Computed values

Ag2Cu3NiSn2 [Pm], -4.5% uniaxial strain along [010] by PET-OMat-S (machine-learned potential) → E$_{strain}$ 7.712 meV per atom, uniaxial stress (+ tensile, − compressive) -3.216 GPa
rhombohedral ordered RuGe$_{0.25}$Si$_{0.75}$ [#146] by PET-MAD-S 1.6 (machine-learned potential) → volume per atom 13.4 Å3/atom
rock-salt sodium iodide, +2.4% biaxial strain in the (110) plane by DFT (LDA) → volume per atom 31.4 Å3/atom; vs experiment: unstrained NaI (Fm-3m): volume = 33.90 Å³/atom (diffraction)
cubic elemental iron [#225] by DFT (LDA) (remark: doubtful) → volume per atom 9.7 Å3/atom; vs experiment: Fe (Im-3m): volume = 11.76 Å³/atom (298 K, diffraction)
tetragonal HfTiCN [#123], on the lattice of HfZrCN by DFT-PBEsol → lowest optical phonon frequency at Γ (imaginary shown as negative) 188.9 cm-1
half-Heusler MgAuSn [#216], +2.4% uniaxial strain along [110] by PET-OMAD-S (machine-learned potential) → volume per atom 22.2 Å3/atom; vs experiment: unstrained MgAuSn (F-43m): volume = 21.95 Å³/atom (diffraction)
Pt4GeSi [P-6m2], at 6 GPa by PET-OMAD-S (machine-learned potential) → volume per atom 14.4 Å3/atom
orthorhombic CsCuO$_{2}$ (cesium copper oxide) [#63] by SevenNet-0 (machine-learned potential) → volume per atom 22.9 Å3/atom; vs experiment: volume = 21.59 Å³/atom (diffraction)
tetragonal NaLaHf$_{2}$O$_{6}$ (sodium lanthanum hafnium oxide) [#123] by DFT-PBE (remark: doubtful) → directionally averaged hole effective mass (harmonic mean) 1.642 m_e
orthorhombic ordered Sn$_{0.5}$Si$_{0.5}$O$_{2}$ [#65] by GW (G0W0@PBE) → calculated band gap 3.69 eV
In2O3 [Pbca], +3% biaxial strain in the (001) plane by DFT-PBE → calculated band gap 0.60 eV; vs experiment: unstrained In2O3 (bixbyite, Ia-3): optical gap = 3.71 eV
AsSbSeTe$_{2}$, atomically thin sheet, +6% biaxial strain in its plane by DFT-PBE → E$_{strain}$ 50.66 meV per atom, average in-plane stress (tensile positive) 4.196 N/m